In the lab, CsGdZnTe3 (Cmcm) shows a band gap of 2.13 eV (single crystal, single-crystal optical absorption). Within PBE0, CsGdZnTe3 (space group Cmcm, orthorhombic) (geometry optimized at the r²SCAN+rVV10 level) is found to have a theoretical band gap of 2.76 eV.
OsGe2 (space group C2/m, monoclinic) was studied in r2SCAN, corrected for spin-orbit coupling, where its theoretical band gap equals 0.00 eV.
RhAs3 (space group Im-3, cubic) was studied in PBE+D3, where its theoretical band gap equals 0.00 eV.
In the lab, Sr3Cu2Sc2O5S2 (I4/mmm) shows a band gap of 3.14 eV (undoped). Within PBE0, Sr3Cu2Sc2O5S2 (space group I4/mmm, tetragonal) is found to have a theoretical band gap of 3.75 eV.
As measured, Bi2Te3 (R-3m) has a band gap of 0.15 eV (rhombohedral tetradymite, spectroscopy). Within HSE06, rhombohedral Bi2Te3 (space group R-3m, rhombohedral) (geometry optimized at the r²SCAN+rVV10 level) is found to have a theoretical band gap of 0.86 eV.
As measured, CaSiN2 (Pbca) has an optical gap of 4.16 eV (orthorhombic, powder, diffuse reflection spectrum). Within mBJ, alpha-CaSiN2 (at the r2SCAN geometry) is found to have a theoretical band gap of 4.71 eV.
Within PBE0, α-MnSO4 is found to have a theoretical band gap of 6.74 eV.
cubic FeS2 was studied in PBE, where its theoretical band gap equals 0.38 eV.
Measurements on MgCr2O4 (Fd-3m) find a band gap of 2.98 eV (nanostructure). CaTi2O4-type MgCr2O4 was studied in r²SCAN, where its theoretical band gap equals 2.12 eV.
Na3MoO4Cl (space group P4/nmm) (on the r2SCAN structure) was studied in DD-r2SCANH with spin-orbit coupling, where its theoretical band gap equals 8.13 eV.
Within r2SCAN0, spinel ZnCr2O4 is found to have a theoretical band gap of 6.14 eV.
When KBr (Fm-3m) is measured, the band gap is 7.4 eV. rock-salt KBr (space group Fm-3m) was studied in optB86b-vdW, where its theoretical band gap equals 4.40 eV.